Computed values

With SevenNet-l3i5 (machine-learned potential), we obtain for tetragonal Ru2Si3 (P-4c2) a V/N of 14 Å3/atom. Experimentally, it has a volume of 13.47 Å³/atom (diffraction). Calculations on rhombohedral InSbSe3 (R3m) (at 8 GPa) with PET-MAD-S 1.6 (machine-learned potential) yield a V/N of 22 Å3/atom. With PBE, we obtain for hexagonal DyCo3Ga2 intermetallic (P6/mmm) a V/N of 15 Å3/atom. Calculations on monoclinic Hf2ZrTiN4 (hafnium zirconium titanium nitride) (P2/m) (+1% biaxial strain in the (001) plane) with PBEsol yield a V/N of 11 Å3/atom. Calculations on trigonal GaAlN2 (gallium aluminum nitride) (P3m1) (+1.5% biaxial strain in the (11-20) plane) with PBEsol yield a V/N of 11 Å3/atom. With r²SCAN, we obtain for orthorhombic Ba2SnTiO6 (barium tin titanium oxide) (Pmm2) a V/N of 14 Å3/atom. Calculations on cubic Au2PdAg intermetallic (F-43m) with r²SCAN yield a V/N of 17 Å3/atom. With rev-vdW-DF2, we obtain for hexagonal WSnSe4 (tungsten tin selenide) (P-6m2) a V/N of 23 Å3/atom.